{"compound": "Ge3Si5", "space_group": "Cm", "system": "Al substituting for Ge (site 3 of 3), 16.7% Al", "method": "GFN1-xTB (tight binding)", "theoretical E_LUMO − E_HOMO [eV]": 0.000}
{"compound": "sphalerite-type cadmium telluride", "expt.": "longitudinal speed of sound = 3.4 km/s (zincblende, 300 K), transverse speed of sound = 1.7 km/s (zincblende, 300 K), Debye temperature = 161 K (calorimetric, low-temperature heat capacity)", "method": "RPBE", "polycrystalline P-wave velocity [km/s]": 3.022, "polycrystalline transverse sound velocity [km/s]": 1.568, "θ_D from elastic constants [K]": 155.5}
{"compound": "zirconium titanate(010)", "space_group": "Pc", "system": "film thickness 5.0 Å", "method": "PBEsol", "electron affinity χ [eV]": 4.41}
{"compound": "Nb2W2CN3", "space_group": "Pm", "system": "neutral N vacancy (site 1 of 3), 24-atom cell", "method": "PBEsol", "electronic DOS in a window of about ±0.4 eV centered on the Fermi energy [states/eV per atom]": 0.316}
{"compound": "Ga6As5Sb", "space_group": "P1", "system": "neutral missing As atom (site 1 of 5), 24 atoms per supercell", "method": "r2SCAN", "theoretical E_LUMO − E_HOMO [eV]": 0.000}
{"compound": "brookite TiO2", "space_group": "Pbca", "system": "(010) surface, 13.9 Å film", "expt.": "TiO2 (anatase, I41/amd): ionisation energy = 7.3 eV (valence band maximum relative to vacuum)", "method": "optB88-vdW", "valence band maximum below the vacuum level [eV]": 7.79}
{"compound": "β-NaFeO2-type LISe", "method": "PBEsol", "cell volume per atom [Å³ per atom]": 25.9}
{"compound": "ScInN2", "space_group": "Pmmn", "system": "Mg at the Sc position, Mg doping level: 25%", "method": "PBEsol", "theoretical largest energy gap near the Fermi level [eV]": 2.050, "theoretical E_LUMO − E_HOMO [eV]": 0.000}
{"compound": "Ge2BiSb3Te8", "space_group": "Cm", "system": "sheet, 1 layer", "method": "rev-vdW-DF2", "formation energy [eV per atom]": -0.07}
{"compound": "Ta4CN", "space_group": "P-3m1", "system": "O substituting for C, 1 in 4", "method": "PBEsol", "electronic DOS in a window of about ±0.4 eV centered on the Fermi energy [states/eV per atom]": 0.401}
{"compound": "hexagonal tantalum disilicide(0001)", "system": "film thickness 10.9 Å", "method": "vdW-DF2", "electronic DOS in a window of about ±0.2 eV centered on the Fermi energy [states/eV per atom]": 0.726}
{"compound": "Ge3Si3N8", "space_group": "R-3m", "method": "PET-OMat-S (machine-learned potential)", "formation energy [eV per atom]": -0.53}
{"compound": "GeSi2C2Sn(11-20)", "space_group": "P3m1", "system": "film thickness 3.5 Å", "method": "PBE", "remark": "doubtful: it includes the strain energy of another functional's geometry", "E_surf [J/m^2]": 0.82}
{"compound": "Ta2HfNbCo6Ga2", "space_group": "P3m1", "method": "PBE", "density [g/cc]": 11.49, "average nearest-neighbor distance ⟨d_NN⟩ [Å]": 2.518, "unit-cell edge length a [Å]": 4.939, "lattice parameter c [Å]": 7.708, "mean interatomic distance between niobium and its 16 nearest neighbouring atoms [Å]": 2.874, "mean interatomic distance between hafnium and its 16 nearest neighbouring atoms [Å]": 2.894}
{"compound": "Nb4PBr(110)", "space_group": "P4mm", "system": "film thickness 4.8 Å", "method": "PBE", "remark": "doubtful", "electronic DOS in a window of about ±0.2 eV centered on the Fermi energy [states/eV per atom]": 0.468}
{"compound": "HfMoN2(11-20)", "space_group": "P-6m2", "system": "film thickness 7.3 Å", "method": "PBE", "average nearest-neighbor distance ⟨d_NN⟩ [Å]": 2.073, "slab thickness d between the centres of the outermost atoms [Å]": 6.179, "minimum nearest-neighbour distance [Å]": 2.007}
{"compound": "TaNbC2(11-20)", "space_group": "R-3m", "system": "film thickness 4.7 Å", "method": "PBE", "vacuum work function [eV]": 4.17}
{"compound": "zinc-blende boron arsenide(110)", "system": "film thickness 10.2 Å", "method": "PBE+D3(BJ)", "valence band maximum below the vacuum level [eV]": 5.02}
{"compound": "InAlPSb", "space_group": "P3m1", "method": "PET-OMat-S (machine-learned potential)", "cell volume per atom [Å³ per atom]": 28.0}
{"compound": "CsVBr3", "space_group": "P63/mmc", "system": "neutral missing Br atom, 30-atom simulation cell, with respect to the elemental phases", "method": "r²SCAN+D3(BJ)", "remark": "not the ground state; doubtful: it includes the strain energy of another functional's geometry", "energy of formation [eV]": 3.94}
{"compound": "hafnium titanate(100)", "space_group": "Pmma", "system": "film thickness 3.9 Å", "method": "PBE", "remark": "doubtful: it includes the strain energy of another functional's geometry", "E_surf [J/m^2]": 0.72}
{"compound": "Al3NO3", "space_group": "R-3m", "system": "Ge at the N position, 1 out of 4", "method": "MACE-MPA-0+D3(BJ) (machine-learned potential)", "ΔE_sub [eV]": 9.74}
{"compound": "Bi2Sb2Se3Te3(010)", "space_group": "Cm", "system": "film thickness 8.4 Å", "method": "PBE", "theoretical bandgap energy [eV]": 1.12}
{"compound": "Ti3VCN(100)", "space_group": "Imm2", "system": "film thickness 8.1 Å", "method": "PBE", "vacuum work function [eV]": 3.45}